According to PBE, NiSi4Ti3 (#6) has a lattice constant a of 4.967 Å, a lattice constant b of 3.831 Å, a lattice constant c of 6.109 Å, a density of 4.590 g/cm³, a mean distance to the nearest neighbour of 2.439 Å and a β of the conventional cell of 101.7 °.
At the LAK level, TiO2-II (Pbcn) shows a calculated smallest direct gap of 3.150 eV. Experimentally, TiO2 (anatase, I41/amd) has a smallest direct gap of 3.98 eV (experiment quoted from earlier work).
According to PBEsol, C3Si3Sn2 (#156) has a volume of 15.3 Å³ per atom.
At the PBE level, CGeSiSn (#8) (+1.5% (100) biaxial strain) shows a longest distance from Ge to its first shell of neighbours of 2.706 Å and a strain normal to the (100) plane of -0.732 %.